Ga5AlP5Sb (P3m1) / PET-OMat-S (machine-learned potential) (remark: without LO-TO splitting) / highest-frequency Γ mode without LO–TO splitting: 426 1/cm
Co3S4 (Fd-3m), +2.25% biaxial strain in the (001) plane, other dimensions held / PBEsol (remark: without LO-TO splitting) / highest-frequency Γ mode without LO–TO splitting: 400 1/cm [expt.: Co3S4 (cubic thiospinel, Fd-3m): highest zone-centre phonon 389 cm⁻¹ (film, Raman spectroscopy)]